| Compound | Space group | experiment | Theory | Result |
|---|---|---|---|---|
| Lu7Te8I5 | Cm | - | HSE06 | calculated band gap 1.73 eV |
| CuNiCl4 | I-4 | - | r2SCAN | net moment 0.50 μB/atom |
| MgMn3Te4 | Pmma | - | r²SCAN+rVV10 | largest atomic moment 4.39 μB; magnetisation 0.00 T; lead of parallel spins over the best other order -130 meV per magnetic atom |
| Na6Fe4O9 | C2 | - | r2SCAN | energy of formation -1.73 eV/atom |
| ordered Ba0.5Ca0.5HgO2 | R-3m | - | HSEsol | calculated band gap 3.98 eV |
| Ba4OTe3 | P4/nmm | - | r2SCAN | energy of formation -2.30 eV/atom |
| NaHSe | Ama2 | - | r2SCAN | density 2.26 g/cm³; energy above competing phases 6 meV/atom; cohesive energy 2.68 eV/atom |
| PbMgGe2O6 | P-3 | - | r²SCAN+rVV10 | volume 12.4 Å³/atom |
| β-AuSe | C2/m | volume = 23.02 Å³/atom (diffraction) | r²SCAN+rVV10 | volume 22.9 Å³/atom |
| Nb4FeGe | P4/mcc | - | r2SCAN | density 8.36 g/cm³; energy above competing phases 92 meV/atom; cohesive energy 5.89 eV/atom; states at Fermi level 0.88 per eV per atom |
| CrSbO4 | I4_1md | - | r2SCAN | net moment 0.00 μB/atom |
| Na2CoP | P4/nmm | - | r2SCAN | shear modulus 16 GPa; Young's modulus 38 GPa |
| SrNi2GeP | P4/nmm | - | PBEsol | energy of formation -0.70 eV/atom |
| RbKCoO3 | P2_1/m | - | r²SCAN+U | density 3.40 g/cm³; energy above competing phases 0 meV/atom |
| YCuAl2 | R-3m | - | r2SCAN | net moment 0.00 μB/atom |
| Li2MnCrO4 | P-1 | - | r²SCAN+U | largest atomic moment 3.32 μB; magnetisation 0.00 T; lead of parallel spins over the best other order -47.2 meV per magnetic atom |
| Li3RuZn2 | P4/mmm | - | r2SCAN | net moment 0.00 μB/atom |
| LuIr2GeSi | P4/nmm | - | PBE | energy of formation -0.81 eV/atom |
| Li2NiO2F | Immm | - | r²SCAN+U | energy of formation -2.00 eV/atom |
| Cs3CuO3 | P-1 | - | r2SCAN | energy of formation -1.15 eV/atom |
| Mn2TeO6 | P-31c | - | r2SCAN | energy of formation -1.64 eV/atom |
| half-Heusler LuNiBi | - | - | r2SCAN | density 11.47 g/cm³; energy above competing phases -83 meV/atom; cohesive energy 4.45 eV/atom |
| CdHfO3 | R-3 | - | PBE | density 8.30 g/cm³; energy above competing phases 12 meV/atom; cohesive energy 5.77 eV/atom |
| V2SiO4 | Fd-3m | - | r2SCAN | energy of formation -2.62 eV/atom |